First-principles data

r2SCAN+U+rVV10 gives MnF3 (space group P6/m, no. 175) a calculated electronic band gap of 0.50 eV. PBEsol+DMFT at 600 K with a fixed double counting predicts that CoNi (space group P-3m1) (double counting: fixed, bands: pbesol, kelvin: 600) has a DMFT magnetic-ion character of the band-edge states (lesser of the two edge values, 0 if there is no gap or a broad band defines it) of 0.00 %. r2SCAN gives Li2Fe3Si3 (space group P4/nmm) a ρ of 3.99 g/cc, a decomposition energy ΔEd (compound minus competing phases) of 148 meV/atom, a cohesive energy of 4.02 eV per atom and an electronic density of states at the Fermi level N(EF) of 0.37 per eV per atom. r2SCAN+rVV10 predicts that Zr2SnO6 (space group Pc, no. 7) has a cell volume per atom of 11.7 Å³/atom. r2SCAN gives Au2Si3Bi (space group P-1, no. 2) a magnetization M of 0.00 μB/atom. diffusion Monte Carlo on cohesion (with LDA's fixed nodes) predicts that CsSrI3 (space group Pnma) has a diffusion Monte Carlo cohesive energy of 3.24 eV per atom. r2SCAN+rVV10 gives TiO(NO3)2 (space group P21/m, no. 11) a magnetization M of 0.00 μB/atom. r2SCAN+rVV10 gives Bi2PN (space group P1, no. 1) an E_f of -0.12 eV per atom. r2SCAN+rVV10 gives CuWNO6 (space group P21/c, no. 14) an E_f of -1.26 eV per atom. r2SCAN predicts that TiInC (space group P4/nmm, no. 129) has an E_f of -0.43 eV per atom. PBEsol gives ordered Zr0.25Ti0.75Mn2 (space group P3m1, no. 156) a ρ of 7.42 g/cc, a decomposition energy ΔEd (compound minus competing phases) of 10 meV/atom and an electronic density of states at the Fermi level N(EF) of 1.39 per eV per atom. In experiments on ZnSnSb2 (I-42d), the bulk modulus is 52.6 GPa (polycrystal, from pulse-echo speeds of sound extrapolated to zero porosity). r2SCAN+rVV10 predicts that ZnSnSb2 (space group P-42c) has a bulk elastic modulus of 50 GPa. r2SCAN+U+rVV10 predicts that BiCuNi2O6 (space group Pnma, no. 62) has an E_f of -0.90 eV per atom. r2SCAN+U predicts that BaNi2TiO6 (space group Cm) has a magnetization M of 0.05 μB/atom. r2SCAN+rVV10 predicts that PAt3O4 (space group P-1, no. 2) has a ρ of 6.47 g/cc and a decomposition energy ΔEd (compound minus competing phases) of -80 meV/atom. r2SCAN gives Ti3MoAl2 (space group P-3m1, no. 164) a bulk elastic modulus of 146 GPa. r2SCAN predicts that anti-Ruddlesden–Popper Ca4As2O has a ρ of 3.42 g/cc, a decomposition energy ΔEd (compound minus competing phases) of -51 meV/atom and a cohesive energy of 4.37 eV per atom. r2SCAN gives Co3Si5 (space group R-3m, no. 166) a bulk elastic modulus of 212 GPa. r2SCAN predicts that SrTa3Au (space group Pmma, no. 51) has a ρ of 11.95 g/cc, a decomposition energy ΔEd (compound minus competing phases) of 57 meV/atom and a cohesive energy of 6.09 eV per atom. r2SCAN gives Ba3B2Se6 (space group R-3c, no. 167) a cell volume per atom of 30.4 Å³/atom. HSE06 gives Na2IrO4 (space group Pbca, no. 61) a cell volume per atom of 12.1 Å³/atom. HSE06 gives AlTiTaO6 (space group P321) a magnetization M of 0.00 μB/atom. r2SCAN gives LaY2H6 (space group Immm) an elastic shear modulus of 49 GPa and a Young's modulus of 121 GPa. r2SCAN+rVV10 gives AgBi2SbO6 (space group P-1) an E_f of -1.30 eV per atom.